| Formula | Space group | System | Method | Remark | VBM depth below vacuum [eV] | experimental value |
|---|---|---|---|---|---|---|
| (10-11)-oriented Zn2CaAs2 surface | P-3m1 | 9.7 Å thick | HSE06@PBE | - | 5.09 | - |
| α-GeSe | Pnma | two-dimensional (2D) nanosheet, 1 layer thick | HSE06@PBE | - | 4.66 | GeSe (orthorhombic layered, Pnma): ionisation energy 5.48 eV (XPS) |
| (001)-oriented NbSeBr surface | F-43m | 10.3 Å thick | PBEsol | - | 4.61 | - |
| CdI2-type MgI2 | P-3m1 | two-dimensional (2D) nanosheet, N = 3 layers | LDA | - | 6.44 | - |
| (001)-oriented GeSiO4 surface | C2 | 6.3 Å thick | PBEsol | - | 8.10 | - |
| (10-10)-oriented wurtzite CdO surface | P63mc | 12.6 Å thick | PBEsol | - | 5.68 | - |
| (100)-oriented In2CuPS2 surface | I-4m2 | 8.0 Å thick | PBEsol | - | 4.84 | - |
| SiC | P-6m2 | two-dimensional (2D) nanosheet, N = 3 layers | HSE06@PBE | - | 5.61 | SiC (cubic, F-43m): ionisation energy 7 eV (photoemission threshold) |
| α-Ga2O3 | R-3c | (0001) surface, 9.0 Å film | HSE06@PBE | - | 8.27 | - |
| MgZn3O4 | R-3m | (11-20) surface, 7.6 Å film | HSE03 | doubtful: the step to a band edge, which was taken from another method's bands, may not hold here | 5.48 | - |
| Pb2ZrTiO6 | Amm2 | (010) surface, 4.0 Å film | LDA | - | 5.31 | - |
| (100)-oriented SiO2 surface | P21 | 13.1 Å thick | PBE | - | 6.49 | SiO2 (amorphous): ionisation energy 9.4 eV |
| (11-20)-oriented Zn2SeTe surface | R3m | 4.2 Å thick | PBE | - | 5.62 | - |
| (11-20)-oriented Al3Ga2Sb5 surface | Cm | 8.7 Å thick | LDA | - | 4.90 | - |
| (010)-oriented orthorhombic PbF2 surface | - | 7.8 Å thick | PBE | - | 6.73 | - |
| AlBAs2 | - | (11-20) film, about 9 Å thick ({110} on the underlying cubic axes) | HSE06 | - | 5.35 | - |
| In2BrI | Amm2 | two-dimensional (2D) nanosheet, N = 2 layers | HSE06@PBE | doubtful | 4.93 | - |
| Ge4STe2Se | - | two-dimensional (2D) nanosheet | HSE06 | - | 4.29 | - |
| (11-20)-oriented B2NP surface | R3m | 5.8 Å thick | PBE | - | 5.38 | - |
| r-BN | R3m | two-dimensional (2D) nanosheet, N = 4 layers | rev-vdW-DF2 | doubtful | 6.04 | - |
| HfSiC2 | R3m | (11-20) surface, 6.6 Å film | PBE | - | 3.78 | - |
| (100)-oriented ZrO2 surface | Pca21 | 7.9 Å thick | LDA | - | 7.73 | - |
| (11-20)-oriented α-GeTe surface | - | 16.9 Å thick | PBE | - | 4.76 | - |
| MgZn3S2Se2 | P3m1 | (11-20) surface, 7.8 Å film | PBEsol | - | 5.97 | - |
| (0001)-oriented AlCoO3 surface | R-3 | 8.6 Å thick | SCAN | - | 8.02 | - |
| (001)-oriented Zn2Te3O8 surface | C2/c | 11.5 Å thick | SCAN | - | 6.12 | - |
| (110)-oriented chalcopyrite GaAgS2 surface | - | 6.1 Å thick | PBE0@PBE | - | 7.21 | - |
| wurtzite MgSe | P63mc | (11-20) surface, 6.3 Å film | HSE06@PBE | - | 6.77 | - |
| (11-20)-oriented AgScS2 surface | R3m | 7.4 Å thick | PBEsol | - | 5.67 | - |
| β-InSe | - | two-dimensional (2D) nanosheet, N = 2 layers | r2SCAN+rVV10 | - | 5.95 | - |
| (110)-oriented GaSb surface | - | 13.2 Å thick | PBE | - | 4.50 | ionisation energy 4.91 eV ((110) face) |
| (001)-oriented SnGe2O6 surface | C2/c | 8.0 Å thick | PBE | - | 7.01 | - |